Simulation summary

compound	space group	case	method	remark	volume [Å³ per atom]	experimental value
LiNbBr6	R-3	-	DFT (PBE)	-	29.3	-
21R-SiC	-	+1.5% biaxial strain in the (11-20) plane	EDIP (force field)	-	10.6	unstrained SiC (P3m1): volume = 10.33 Å³/atom (diffraction)
ilmenite-type ZnSnO3	R-3	-	PET-MAD-S 1.6 (machine-learned potential)	-	11.4	-
costibite (CoSbS)	-	at 5 GPa	DFT (PBEsol)	-	15.9	CoSbS (Pmn21) at ambient pressure: volume = 17.15 Å³/atom (diffraction)
MoZrSe4	P-6m2	+2% biaxial strain in the (0001) plane	DFT (LDA)	-	21.8	-
B3PAs2	Imm2	+2.4% biaxial strain in the (100) plane	PET-MAD-S 1.6 (machine-learned potential)	-	13.5	-
BN	P-6m2	started as WC type	GFN1-xTB (tight binding)	-	6.1	BN (F-43m): volume = 5.91 Å³/atom (diffraction)
TaNbC	P3m1	+1.5% biaxial strain in the (10-10) plane	RPBE	-	14.5	-
LuYOsAu	F-43m	-	DFT (PBE)	-	20.8	-
tetragonal perovskite PbTiO3	-	at 8 GPa	DFT (LDA)	-	11.4	PbTiO3 (P4mm) at ambient pressure: volume = 12.63 Å³/atom (diffraction)
HfTi2N3	C2/m	-	PET-OMat-S (machine-learned potential)	-	10.4	-
delafossite ScCuO2	R-3m	-1.2% uniaxial strain along [0001]	rigid-ion Morse (force field)	-	12.7	unstrained ScCuO2 (R-3m): volume = 12.75 Å³/atom (diffraction)
AuN2	Fmmm	-	rev-vdW-DF2	-	15.4	-
CaFeOS	Pmmm	-	DFT (PBE)	-	16.9	CaFeOS (P63mc): volume = 17.29 Å³/atom (293 K, diffraction)
Ga3AlAsP2Sb	Aem2	-	PET-OMat-S (machine-learned potential)	-	23.6	-
Mg14AlSb	P-6m2	-	BLYP	-	23.2	-
NbZrO4	P-4m2	+1.2% biaxial strain in the (001) plane	DFT (PBE)	-	11.4	-
Pt3NiSi4	Pmc2_1	+1.5% biaxial strain in the (001) plane	SevenNet-l3i5 (machine-learned potential)	-	14.8	-
WS2	P6_3/mmc	-	SevenNet-0+D3(BJ) (machine-learned potential)	-	17.4	volume = 17.68 Å³/atom (diffraction)
Ta3VSe10	Cm	-	MACE-MPA-0 (machine-learned potential)	doubtful: it relaxed to a cell whose proportions differ from the given one's by over 8%	30.5	-
Cs2HgGeBr6	P4/mmm	-	DFT (PBEsol)	-	33.4	-
KAu3S2	C2/m	+1.5% uniaxial strain along [001]	PET-MAD-S 1.6 (machine-learned potential)	-	26.6	-
Ti2Ta2Si3Ge	Pmm2	-	DFT (PBE)	-	15.6	-
Pb2TiSnO6	Pmm2	-	SevenNet-0 (machine-learned potential)	-	13.8	-